First-principles data

Crystal & Symmetry & Case & Functional & Cell volume per atom [A^3/atom] & measured \\
\hline
orthorhombic CoAl2SeO8 & Cmmm & - & DFT-HSE06 & 9 & - \\
Ti2NbSnS8 & P2/m & - & BEEF-vdW & 22 & - \\
Sb2O3 & Pccn & - & optB88-vdW & 17 & volume 16.56 Å³/atom (diffraction) \\
hexagonal ordered Ga0.5Al0.5Se & P-6m2 & (0001) in-plane biaxial strain of -3% & r2SCAN+rVV10 & 24 & - \\